Computed values

compound & symmetry & system & experiment & method & remark & result \\
\hline
PbVAsO6 & P312 & neutral vanadium self-interstitial, 27-site supercell & - & HSE & - & calculated electronic gap between occupied and empty levels 2.135 eV; net magnetic moment of the simulation cell (spin only) 5 Bohr magnetons; largest on-site spin moment 1.845 Bohr magnetons \\
W6PtNi & P4/mmm & neutral Pt antisite on the W site (Pt(W)) (next to 4 Ni and 8 W), 32 atoms per supercell, pure elements as reference & - & GGA-PBEsol & - & E_form -0.9 eV \\
Sc2C & P-3m1 & Pt substituting for Sc, 1 in 18 & - & PET-OMat-S (machine-learned potential) & - & substitution energy 0.3 eV \\
Cd4HgS3Se2 & R3m & - & - & HSE & - & calculated minimum direct band gap 1.258 eV \\
Pt2CuAl2 & P4/mbm & Ir substituting for Pt, 1 in 12 & - & SOGGA & doubtful: it includes the strain energy of another functional's geometry & substitution energy 0.4 eV \\
ordered Sn0.3Ge0.7 & I-4m2 & neutral Sn vacancy (V(Sn)) (next to 4 Sn), in the germanium-rich limit, using a cell of 30 atoms & - & GGA-PBEsol & - & E_form 0.4 eV \\
K2NaZnF6 & Fm-3m & - & - & PET-MAD-S 1.6 (machine-learned potential) & without LO-TO splitting & highest phonon wavenumber at q = 0 (without LO–TO splitting) 503 cm^-1 \\
NbV2C2 & R-3m & - & - & r²SCAN & - & elastic stiffness coefficient c33 435.9 GPa; elastic stiffness coefficient c44 99.30 GPa; Poisson's ratio (Voigt–Reuss–Hill average) 0.264; polycrystalline longitudinal elastic wave velocity vl 8.075 km/s; polycrystalline shear wave velocity 4.573 km/s; θD from the mean sound velocity 678.2 K \\
Sr2AuAl7 & P4mm & Zn-for-Al substitution (Zn(Al)) (site 1 of 5), 1-in-28 replacement & - & HSE & - & D(E) averaged from about 0.4 eV below to about 0.4 eV above EF 0.257 states/eV per atom \\
Ge3Te4 & C2/m & (001) surface, 12.4 Å thin film & - & GGA-PBEsol & - & work function Φ 4.8 eV \\
Ga4AlP4Sb & Cm & - & - & r²SCAN & - & volume 22 Å3/atom \\
NbCr4Ga & F-43m & neutral Cr antisite on the Ga site (Cr(Ga)), 24-site supercell & - & HSE & - & D(E) averaged from about 0.4 eV below to about 0.4 eV above EF 0.469 states/eV per atom; spin polarization near the Fermi level 15.82 %; net magnetic moment of the simulation cell (spin only) 3.041 Bohr magnetons; largest on-site spin moment 3.344 Bohr magnetons \\
Zr2Ni2InSb & I-42d & - & - & HSE & - & volume 19 Å3/atom \\
MnSn4Te4Se & I4 & - & - & PBEsol+DMFT & - & max. long-lived d moment (PM state) 4.806 Bohr magnetons; largest instantaneous d-shell moment m_inst 4.827 Bohr magnetons \\
Rb2VCl3F & Immm & (100) surface, 6.3 Å thin film & - & AM05 & not the ground state & work function Φ 2.0 eV \\
Cu2SO5 & C2/m & - & ordered moment = 0.86 μB (monoclinic dolerophanite, for Cu, 1.5 K, neutron powder diffraction) & AK13 & - & largest on-site spin moment 0.685 Bohr magnetons \\